First-principles data

Crystal; Space group; System; observed; Method; Remark; Calculated bandgap [eV]
GaBAs2; R3m; -; -; M08-SO; -; 2.84
Ga2SbBi; I-42d; on the lattice of Al2SbBi; -; DFT-HSE06; -; 0.00
HgSiF6 (mercury(II) hexafluorosilicate); R-3; -; -; DFT-HSE06; -; 5.27
KRb3Br3ClF4; Amm2; -; -; DFT-PBEsol; -; 2.35
Ta8In; I4/mmm; cell parameters taken from Ta8Al; -; r2SCAN+SOC; -; 0.00
Cu2GaAlO4; P-3m1; -; CuAl0.5Ga0.5O2 (alloy, R-3m): band gap = 2.84 eV (optical absorption); DFT-HSE06; -; 2.89
CdSe (cadmium selenide); Cmc21; -; CdSe (phase not stated): band gap = 1.74 eV (direct, approximate); HISS; -; 1.96
H5NBr2; Imm2; at p = 2 GPa; -; DD-r2SCANH; doubtful: the step to a band edge, which was taken from another method's bands, may not hold here; 7.54